hexagonal Ga2S3, +1% (11-20) biaxial strain
functional: r2SCAN meta-GGA
atomic volume: 22.3 Å^3/atom
lab value: unstrained Ga2S3 (Cc): volume 21.34 Å³/atom (294 K, diffraction)